Simulation summary

We ran r2SCAN on lithium aluminum telluride (LiAlTe$_{2}$) (I-42d) and found that its lattice thermal conductivity along a at 300 K by the Boltzmann equation in r2SCAN is 6.39 W/(m K), its lattice thermal conductivity along b at 300 K by the Boltzmann equation in r2SCAN is 6.39 W/(m K), its lattice thermal conductivity along c at 300 K by the Boltzmann equation in r2SCAN is 8.63 W/(m K), its free path beyond which half of the heat is carried at 300 K by the Boltzmann equation in r2SCAN is 112.6 nm, its mean lattice thermal conductivity with one isotope of each element at 300 K by the Boltzmann equation in r2SCAN is 7.45 W/(m K) and its share of the heat-carrying phonons' scattering that is by four-phonon collisions at 300 K by the Boltzmann equation in r2SCAN is 14.0 %.
We ran r2SCAN+rVV10 on Ga$_{4}$GeSb$_{2}$Te (I-42m) and found that its lattice thermal conductivity along a at 300 K by the Boltzmann equation in r2SCAN is 14.02 W/(m K), its lattice thermal conductivity along b at 300 K by the Boltzmann equation in r2SCAN is 14.02 W/(m K), its lattice thermal conductivity along c at 300 K by the Boltzmann equation in r2SCAN is 12.33 W/(m K), its free path beyond which half of the heat is carried at 300 K by the Boltzmann equation in r2SCAN is 120.6 nm, its mean lattice thermal conductivity with one isotope of each element at 300 K by the Boltzmann equation in r2SCAN is 13.75 W/(m K) and its share of the heat-carrying phonons' scattering that is by four-phonon collisions at 300 K by the Boltzmann equation in r2SCAN is 11.5 %.
We ran r2SCAN on Sr3W2O9 (C2/c) and found that its lattice thermal conductivity along a at 300 K by the Boltzmann equation in r2SCAN is 2.03 W/(m K), its lattice thermal conductivity along b at 300 K by the Boltzmann equation in r2SCAN is 1.81 W/(m K), its lattice thermal conductivity along c at 300 K by the Boltzmann equation in r2SCAN is 1.11 W/(m K), its free path beyond which half of the heat is carried at 300 K by the Boltzmann equation in r2SCAN is 2.0 nm, its mean lattice thermal conductivity with one isotope of each element at 300 K by the Boltzmann equation in r2SCAN is 1.65 W/(m K) and its share of the heat-carrying phonons' scattering that is by four-phonon collisions at 300 K by the Boltzmann equation in r2SCAN is 16.3 %.
We ran r2SCAN on Ba3Mn2O8 (R-3m) (remark: without scattering by spins) and found that its lattice thermal conductivity along a at 300 K by the Boltzmann equation in r2SCAN is 0.93 W/(m K), its lattice thermal conductivity along b at 300 K by the Boltzmann equation in r2SCAN is 0.93 W/(m K), its lattice thermal conductivity along c at 300 K by the Boltzmann equation in r2SCAN is 1.15 W/(m K), its mean lattice thermal conductivity with one isotope of each element at 300 K by the Boltzmann equation in r2SCAN is 1.01 W/(m K) and its lattice thermal conductivity in its best direction at 300 K by the Boltzmann equation in r2SCAN is 1.15 W/(m K).
We ran r2SCAN on CaGeTe2 (Pm) and found that its lattice thermal conductivity along a at 300 K by the Boltzmann equation in r2SCAN is 3.05 W/(m K), its lattice thermal conductivity along b at 300 K by the Boltzmann equation in r2SCAN is 4.62 W/(m K), its lattice thermal conductivity along c at 300 K by the Boltzmann equation in r2SCAN is 2.30 W/(m K), its free path beyond which half of the heat is carried at 300 K by the Boltzmann equation in r2SCAN is 15.5 nm, its mean lattice thermal conductivity with one isotope of each element at 300 K by the Boltzmann equation in r2SCAN is 3.41 W/(m K) and its share of the heat-carrying phonons' scattering that is by four-phonon collisions at 300 K by the Boltzmann equation in r2SCAN is 12.6 %.
When OsGe (P2$_{1}$3) is calculated with r2SCAN, the lattice thermal conductivity along a at 300 K by the Boltzmann equation in r2SCAN is 9.03 W/(m K), the lattice thermal conductivity along b at 300 K by the Boltzmann equation in r2SCAN is 9.03 W/(m K), the lattice thermal conductivity along c at 300 K by the Boltzmann equation in r2SCAN is 9.03 W/(m K), the free path beyond which half of the heat is carried at 300 K by the Boltzmann equation in r2SCAN is 43.3 nm, the mean lattice thermal conductivity with one isotope of each element at 300 K by the Boltzmann equation in r2SCAN is 9.18 W/(m K) and the share of the heat-carrying phonons' scattering that is by four-phonon collisions at 300 K by the Boltzmann equation in r2SCAN is 4.6 %.
When CaGe2O5 (P-1) is calculated with r2SCAN, the lattice thermal conductivity along a at 300 K by the Boltzmann equation in r2SCAN is 7.05 W/(m K), the lattice thermal conductivity along b at 300 K by the Boltzmann equation in r2SCAN is 7.28 W/(m K), the lattice thermal conductivity along c at 300 K by the Boltzmann equation in r2SCAN is 7.49 W/(m K), the free path beyond which half of the heat is carried at 300 K by the Boltzmann equation in r2SCAN is 29.6 nm, the mean lattice thermal conductivity with one isotope of each element at 300 K by the Boltzmann equation in r2SCAN is 7.64 W/(m K) and the share of the heat-carrying phonons' scattering that is by four-phonon collisions at 300 K by the Boltzmann equation in r2SCAN is 5.8 %.
We ran r2SCAN on CaMg$_{3}$SiN$_{4}$ (I4$_{1}$/a) and found that its lattice thermal conductivity along a at 300 K by the Boltzmann equation in r2SCAN is 4.90 W/(m K), its lattice thermal conductivity along b at 300 K by the Boltzmann equation in r2SCAN is 4.90 W/(m K), its lattice thermal conductivity along c at 300 K by the Boltzmann equation in r2SCAN is 4.40 W/(m K), its free path beyond which half of the heat is carried at 300 K by the Boltzmann equation in r2SCAN is 50.3 nm, its mean lattice thermal conductivity with one isotope of each element at 300 K by the Boltzmann equation in r2SCAN is 4.76 W/(m K) and its share of the heat-carrying phonons' scattering that is by four-phonon collisions at 300 K by the Boltzmann equation in r2SCAN is 6.0 %.
When CaMg$_{3}$GeN$_{4}$ (I4$_{1}$/a) is calculated with r2SCAN, the lattice thermal conductivity along a at 300 K by the Boltzmann equation in r2SCAN is 4.66 W/(m K), the lattice thermal conductivity along b at 300 K by the Boltzmann equation in r2SCAN is 4.66 W/(m K), the lattice thermal conductivity along c at 300 K by the Boltzmann equation in r2SCAN is 4.29 W/(m K), the free path beyond which half of the heat is carried at 300 K by the Boltzmann equation in r2SCAN is 48.1 nm, the mean lattice thermal conductivity with one isotope of each element at 300 K by the Boltzmann equation in r2SCAN is 4.57 W/(m K) and the share of the heat-carrying phonons' scattering that is by four-phonon collisions at 300 K by the Boltzmann equation in r2SCAN is 5.2 %.
When ZnCN2 (I-42d) is calculated with r2SCAN, the lattice thermal conductivity along a at 300 K by the Boltzmann equation in r2SCAN is 6.07 W/(m K), the lattice thermal conductivity along b at 300 K by the Boltzmann equation in r2SCAN is 6.07 W/(m K), the lattice thermal conductivity along c at 300 K by the Boltzmann equation in r2SCAN is 7.37 W/(m K), the free path beyond which half of the heat is carried at 300 K by the Boltzmann equation in r2SCAN is 48.2 nm, the mean lattice thermal conductivity with one isotope of each element at 300 K by the Boltzmann equation in r2SCAN is 6.60 W/(m K) and the share of the heat-carrying phonons' scattering that is by four-phonon collisions at 300 K by the Boltzmann equation in r2SCAN is 30.2 %.
When Ga$_{8}$BiAs$_{7}$ (F-43m) is calculated with r2SCAN, the lattice thermal conductivity along a at 300 K by the Boltzmann equation in r2SCAN is 18.49 W/(m K), the lattice thermal conductivity along b at 300 K by the Boltzmann equation in r2SCAN is 18.49 W/(m K), the lattice thermal conductivity along c at 300 K by the Boltzmann equation in r2SCAN is 18.49 W/(m K), the free path beyond which half of the heat is carried at 300 K by the Boltzmann equation in r2SCAN is 113.7 nm, the mean lattice thermal conductivity with one isotope of each element at 300 K by the Boltzmann equation in r2SCAN is 18.73 W/(m K) and the share of the heat-carrying phonons' scattering that is by four-phonon collisions at 300 K by the Boltzmann equation in r2SCAN is 9.0 %.
We ran r2SCAN on CdSO4 (Cmcm, #63) and found that its lattice thermal conductivity along a at 300 K by the Boltzmann equation in r2SCAN is 2.73 W/(m K), its lattice thermal conductivity along b at 300 K by the Boltzmann equation in r2SCAN is 1.32 W/(m K), its lattice thermal conductivity along c at 300 K by the Boltzmann equation in r2SCAN is 1.82 W/(m K), its free path beyond which half of the heat is carried at 300 K by the Boltzmann equation in r2SCAN is 5.6 nm, its mean lattice thermal conductivity with one isotope of each element at 300 K by the Boltzmann equation in r2SCAN is 1.96 W/(m K) and its share of the heat-carrying phonons' scattering that is by four-phonon collisions at 300 K by the Boltzmann equation in r2SCAN is 30.0 %.
When barium tetratitanate (BaTi$_{4}$O$_{9}$) (Pmmn) is calculated with r2SCAN, the lattice thermal conductivity along a at 300 K by the Boltzmann equation in r2SCAN is 3.53 W/(m K), the lattice thermal conductivity along b at 300 K by the Boltzmann equation in r2SCAN is 1.62 W/(m K), the lattice thermal conductivity along c at 300 K by the Boltzmann equation in r2SCAN is 1.93 W/(m K), the free path beyond which half of the heat is carried at 300 K by the Boltzmann equation in r2SCAN is 2.2 nm, the mean lattice thermal conductivity with one isotope of each element at 300 K by the Boltzmann equation in r2SCAN is 2.37 W/(m K) and the share of the heat-carrying phonons' scattering that is by four-phonon collisions at 300 K by the Boltzmann equation in r2SCAN is 11.1 %. Measurements on BaTi4O9 (Pmmn) find a thermal conductivity of 0.02 W/(cm K), or 2 W/(m K) (ceramic, 298 K).
We ran r2SCAN on ferropseudobrookite (iron dititanate) (remark: without scattering by spins) and found that its lattice thermal conductivity along a at 300 K by the Boltzmann equation in r2SCAN is 7.47 W/(m K), its lattice thermal conductivity along b at 300 K by the Boltzmann equation in r2SCAN is 6.94 W/(m K), its lattice thermal conductivity along c at 300 K by the Boltzmann equation in r2SCAN is 6.10 W/(m K), its mean lattice thermal conductivity with one isotope of each element at 300 K by the Boltzmann equation in r2SCAN is 6.85 W/(m K) and its lattice thermal conductivity in its best direction at 300 K by the Boltzmann equation in r2SCAN is 7.47 W/(m K).
When beta-gallium(II) sulfide is calculated with r2SCAN+rVV10, the lattice thermal conductivity along a at 300 K by the Boltzmann equation in r2SCAN is 40.27 W/(m K), the lattice thermal conductivity along b at 300 K by the Boltzmann equation in r2SCAN is 40.27 W/(m K), the lattice thermal conductivity along c at 300 K by the Boltzmann equation in r2SCAN is 3.02 W/(m K), the free path beyond which half of the heat is carried at 300 K by the Boltzmann equation in r2SCAN is 138.7 nm, the mean lattice thermal conductivity with one isotope of each element at 300 K by the Boltzmann equation in r2SCAN is 29.89 W/(m K) and the share of the heat-carrying phonons' scattering that is by four-phonon collisions at 300 K by the Boltzmann equation in r2SCAN is 11.6 %. When it is measured, the thermal conductivity is 10 W/(m K) (single crystal, in the basal plane, 295 K, steady-state heat flow).
We ran r2SCAN on Y$_{3}$ONS$_{2}$ (C2/m) and found that its lattice thermal conductivity along a at 300 K by the Boltzmann equation in r2SCAN is 6.60 W/(m K), its lattice thermal conductivity along b at 300 K by the Boltzmann equation in r2SCAN is 11.18 W/(m K), its lattice thermal conductivity along c at 300 K by the Boltzmann equation in r2SCAN is 5.22 W/(m K), its free path beyond which half of the heat is carried at 300 K by the Boltzmann equation in r2SCAN is 54.5 nm, its mean lattice thermal conductivity with one isotope of each element at 300 K by the Boltzmann equation in r2SCAN is 7.69 W/(m K) and its share of the heat-carrying phonons' scattering that is by four-phonon collisions at 300 K by the Boltzmann equation in r2SCAN is 6.5 %.
We ran r2SCAN+rVV10 on CdZn$_{4}$Se$_{5}$ (I-4m2) and found that its lattice thermal conductivity along a at 300 K by the Boltzmann equation in r2SCAN is 8.13 W/(m K), its lattice thermal conductivity along b at 300 K by the Boltzmann equation in r2SCAN is 8.13 W/(m K), its lattice thermal conductivity along c at 300 K by the Boltzmann equation in r2SCAN is 5.03 W/(m K), its free path beyond which half of the heat is carried at 300 K by the Boltzmann equation in r2SCAN is 78.9 nm, its mean lattice thermal conductivity with one isotope of each element at 300 K by the Boltzmann equation in r2SCAN is 7.30 W/(m K) and its share of the heat-carrying phonons' scattering that is by four-phonon collisions at 300 K by the Boltzmann equation in r2SCAN is 19.6 %.
When cesium tetraperoxotantalate (Cs$_{3}$Ta(O$_{2}$)$_{4}$) (I-42m) is calculated with r2SCAN, the lattice thermal conductivity along a at 300 K by the Boltzmann equation in r2SCAN is 0.72 W/(m K), the lattice thermal conductivity along b at 300 K by the Boltzmann equation in r2SCAN is 0.72 W/(m K), the lattice thermal conductivity along c at 300 K by the Boltzmann equation in r2SCAN is 0.73 W/(m K), the free path beyond which half of the heat is carried at 300 K by the Boltzmann equation in r2SCAN is 6.5 nm, the mean lattice thermal conductivity with one isotope of each element at 300 K by the Boltzmann equation in r2SCAN is 0.72 W/(m K) and the share of the heat-carrying phonons' scattering that is by four-phonon collisions at 300 K by the Boltzmann equation in r2SCAN is 20.1 %.
When copper magnesium tin sulfide (Cu$_{2}$MgSnS$_{4}$) (I-42m) is calculated with r2SCAN, the lattice thermal conductivity along a at 300 K by the Boltzmann equation in r2SCAN is 5.94 W/(m K), the lattice thermal conductivity along b at 300 K by the Boltzmann equation in r2SCAN is 5.94 W/(m K), the lattice thermal conductivity along c at 300 K by the Boltzmann equation in r2SCAN is 5.36 W/(m K), the free path beyond which half of the heat is carried at 300 K by the Boltzmann equation in r2SCAN is 124.0 nm, the mean lattice thermal conductivity with one isotope of each element at 300 K by the Boltzmann equation in r2SCAN is 5.79 W/(m K) and the share of the heat-carrying phonons' scattering that is by four-phonon collisions at 300 K by the Boltzmann equation in r2SCAN is 18.2 %.
We ran r2SCAN+rVV10 on Al$_{4}$SbAs$_{3}$ (P-43m) and found that its lattice thermal conductivity along a at 300 K by the Boltzmann equation in r2SCAN is 52.79 W/(m K), its lattice thermal conductivity along b at 300 K by the Boltzmann equation in r2SCAN is 52.79 W/(m K), its lattice thermal conductivity along c at 300 K by the Boltzmann equation in r2SCAN is 52.79 W/(m K), its free path beyond which half of the heat is carried at 300 K by the Boltzmann equation in r2SCAN is 375.9 nm, its mean lattice thermal conductivity with one isotope of each element at 300 K by the Boltzmann equation in r2SCAN is 53.67 W/(m K) and its share of the heat-carrying phonons' scattering that is by four-phonon collisions at 300 K by the Boltzmann equation in r2SCAN is 16.0 %.
When MgGa$_{2}$GeN$_{4}$ (I-42m) is calculated with r2SCAN, the lattice thermal conductivity along a at 300 K by the Boltzmann equation in r2SCAN is 89.17 W/(m K), the lattice thermal conductivity along b at 300 K by the Boltzmann equation in r2SCAN is 89.17 W/(m K), the lattice thermal conductivity along c at 300 K by the Boltzmann equation in r2SCAN is 89.51 W/(m K), the free path beyond which half of the heat is carried at 300 K by the Boltzmann equation in r2SCAN is 315.8 nm, the mean lattice thermal conductivity with one isotope of each element at 300 K by the Boltzmann equation in r2SCAN is 97.14 W/(m K) and the share of the heat-carrying phonons' scattering that is by four-phonon collisions at 300 K by the Boltzmann equation in r2SCAN is 2.2 %.
When rock salt strontium oxide is calculated with r2SCAN, the lattice thermal conductivity along a at 300 K by the Boltzmann equation in r2SCAN is 13.47 W/(m K), the lattice thermal conductivity along b at 300 K by the Boltzmann equation in r2SCAN is 13.47 W/(m K), the lattice thermal conductivity along c at 300 K by the Boltzmann equation in r2SCAN is 13.47 W/(m K), the free path beyond which half of the heat is carried at 300 K by the Boltzmann equation in r2SCAN is 100.4 nm, the mean lattice thermal conductivity with one isotope of each element at 300 K by the Boltzmann equation in r2SCAN is 13.52 W/(m K) and the share of the heat-carrying phonons' scattering that is by four-phonon collisions at 300 K by the Boltzmann equation in r2SCAN is 11.8 %. In the lab, it shows a thermal conductivity of 11 W/(m K) (rocksalt, 270 K) and a thermal conductivity of 5 W/(m K) (cubic, 293 K).
When MgZn$_{2}$Te$_{3}$ (Cc) is calculated with r2SCAN, the lattice thermal conductivity along a at 300 K by the Boltzmann equation in r2SCAN is 12.47 W/(m K), the lattice thermal conductivity along b at 300 K by the Boltzmann equation in r2SCAN is 11.74 W/(m K), the lattice thermal conductivity along c at 300 K by the Boltzmann equation in r2SCAN is 12.26 W/(m K), the free path beyond which half of the heat is carried at 300 K by the Boltzmann equation in r2SCAN is 400.6 nm, the mean lattice thermal conductivity with one isotope of each element at 300 K by the Boltzmann equation in r2SCAN is 12.36 W/(m K) and the share of the heat-carrying phonons' scattering that is by four-phonon collisions at 300 K by the Boltzmann equation in r2SCAN is 18.2 %.
When SrCu$_{2}$GeSe$_{4}$ (Ama2) is calculated with r2SCAN, the lattice thermal conductivity along a at 300 K by the Boltzmann equation in r2SCAN is 1.44 W/(m K), the lattice thermal conductivity along b at 300 K by the Boltzmann equation in r2SCAN is 1.00 W/(m K), the lattice thermal conductivity along c at 300 K by the Boltzmann equation in r2SCAN is 1.49 W/(m K), the free path beyond which half of the heat is carried at 300 K by the Boltzmann equation in r2SCAN is 30.8 nm, the mean lattice thermal conductivity with one isotope of each element at 300 K by the Boltzmann equation in r2SCAN is 1.32 W/(m K) and the share of the heat-carrying phonons' scattering that is by four-phonon collisions at 300 K by the Boltzmann equation in r2SCAN is 7.0 %.